Simulation summary

Ag2F5 (space group C2/m, monoclinic) by r2SCAN -> average volume per atom 16 A^3/atom; vs measured: Ag2F5 (P-1): volume 13.96 Å³/atom (diffraction)
SrV2F6 (space group Fddd, orthorhombic) by r2SCAN -> average volume per atom 15 A^3/atom